Simulation summary

Task: estimate the PBE result for ZnSnO₃ (zinc metastannate) (C2/m) (remark: doubtful).
Answer: directionally averaged hole effective mass (harmonic mean) 2.906 m0

Q: What does LDA give for AlGaIn₂O₆ (R3) (remark: doubtful)?
A: The directionally averaged hole effective mass (harmonic mean) is 1.769 m0.

Q: What does PBE+U give for F₆KNaNi (F4̄3m) (remark: doubtful)?
A: The directionally averaged hole effective mass (harmonic mean) is 4.291 m0.

Q: What does rev-vdW-DF2 give for a sheet of GeSb2SeTe3 (R3m) (1 layer)?
A: The directionally averaged hole effective mass (harmonic mean) is 1.039 m0.

Q: What does rSCAN give for Ta2Fe2BiSb (P-4m2)?
A: The directionally averaged hole effective mass (harmonic mean) is 0.975 m0 and the mixing enthalpy with respect to F4̄3m TaFeSb and F4̄3m TaFeBi is 5.629 meV per atom.

Q: What does LDA give for AsCa₄I₂P (C2/m)?
A: The directionally averaged hole effective mass (harmonic mean) is 0.616 m0.

Q: What does vdW-DF-cx give for a two-dimensional crystal of MoTe₄W (Cm) (number of layers: 1)?
A: The directionally averaged hole effective mass (harmonic mean) is 0.539 m0.

Task: estimate the AM05 result for Ba₂O₉Sn₃Sr (P3̄m1) (remark: doubtful).
Answer: directionally averaged hole effective mass (harmonic mean) 0.974 m0

Q: What does PBEsol give for F₂H₂K₂Mg (I4/mmm) (remark: doubtful)?
A: The directionally averaged hole effective mass (harmonic mean) is 2.453 m0.

Q: What does WC give for Al₃LaO₉Y₂ (P3̄m1)?
A: The directionally averaged hole effective mass (harmonic mean) is 0.803 m0.

Q: What does PBE+D3(BJ) give for MoSSe (Pm)?
A: The directionally averaged hole effective mass (harmonic mean) is 0.865 m0.

Task: estimate the PBEsol result for 3R-molybdenum disulphide (R3m).
Answer: directionally averaged hole effective mass (harmonic mean) 0.740 m0
In the lab, MoS2 (2H, P63/mmc) shows a hole mass of 0.8 m_e (in the basal plane, 20 K, ARPES).